Computed values

We ran SevenNet-l3i5 (machine-learned potential) on Cd3TeSSe (Cm) and found that its volume is 30.6 Å3/atom.
When In2Ga2AlP4As (Cm) is calculated with DFT (PBEsol), the volume is 22.6 Å3/atom.
We ran PET-OMat-S+D3(BJ) (machine-learned potential) on tetragonal AgGaS2 and found that its volume is 21.2 Å3/atom. Experiment gives it a volume of 21.30 Å³/atom (diffraction).
When hcp Re (P6_3/mmc) is calculated with EAM (force field), the volume is 14.7 Å3/atom. As measured, it has a volume of 14.71 Å³/atom (diffraction).